## rhombohedral germanium monotelluride, +3% biaxial strain in the (11-20) plane
LDA results
volume: 28 Å³/atom
expt.: unstrained GeTe (Fm-3m): volume = 26.81 Å³/atom (diffraction)

## CuTi (space group Pnma)
GGA-PBEsol results
DOS within ~0.2 eV of EF: 1.223 states/eV per atom
Voigt–Reuss–Hill shear modulus: 46.61 GPa
VRH-averaged elastic modulus E: 125.3 GPa
isotropic Poisson ratio (VRH): 0.345
polycrystalline longitudinal sound velocity: 5.443 km/s
vt (polycrystal): 2.651 km/s
expt.: CuTi (amorphous): Young's modulus = 96.7 GPa (293 K), Poisson's ratio = 0.36 (293 K)

## α-lithium metaaluminate, +0.8% biaxial strain in the (11-20) plane
GGA-PBEsol results
Voigt–Reuss–Hill shear modulus: 101.4 GPa
VRH-averaged elastic modulus E: 245.0 GPa
E(ε) − E(0): 1.071 meV atom⁻¹
average in-plane stress (tensile positive): 2.734 GPa
isotropic Poisson ratio (VRH): 0.208

## AlPt (space group I41/amd), on the lattice of PtCu
PBE+SOC results
calculated bandgap energy: 0.0 eV
expt.: unstrained AlPt (P213): band gap = 0 eV (a metal, no gap)

## CaSr3O4 (space group Pm-3m)
GGA-PBEsol results
Voigt–Reuss–Hill shear modulus: 63.42 GPa
VRH-averaged elastic modulus E: 156.5 GPa
ω_max(Γ) of the simulation cell: 338.0 cm^-1
excess enthalpy over a mechanical mixture of Fm-3m SrO and Fm-3m CaO: 34.89 meV atom⁻¹
isotropic Poisson ratio (VRH): 0.234
polycrystalline longitudinal sound velocity: 6.228 km/s

## ScGaN2 (space group R3m)
GGA-PBEsol results
remark: without LO-TO splitting
ω_max(Γ): 640 cm^-1

## TiZr2N3 (space group P-3m1)
WC results
DOS within ~0.2 eV of EF: 0.339 states/eV per atom

## hcp magnesium metal (space group P63/mmc), at 8 GPa
GGA-PBE results
volume: 19 Å³/atom
expt.: Mg (P63/mmc) at ambient pressure: volume = 23.24 Å³/atom (diffraction)

## ruthenium monoaluminide (RuAl) (space group P3m1)
optB86b-vdW results
DOS within ~0.2 eV of EF: 0.607 states/eV per atom
mean Fermi speed: 3.578 10⁵ m/s

## AlB2-type scandium diboride, +0.8% biaxial strain in the (10-10) plane
r²SCAN results
EPC constant λ: 0.326
average distance an electron travels between collisions at 300 K: 12.81 nm

## hexagonal zinc(II) sulfide
GGA-PBEsol results
remark: doubtful
c-axis κ_lat at 300 K: 42.48 W/(m K)
expt.: ZnS (F-43m): thermal conductivity = 27.2 W/(m K) (298 K, multispectral-grade CVD)

## vacancy-ordered double perovskite Cs2SnCl6 (space group Fm-3m)
GGA-PBEsol results
remark: without LO-TO splitting
ω_max(Γ): 293 cm^-1
expt.: highest zone-centre phonon = 308 cm⁻¹ (vacancy-ordered double perovskite, powder, Raman spectroscopy)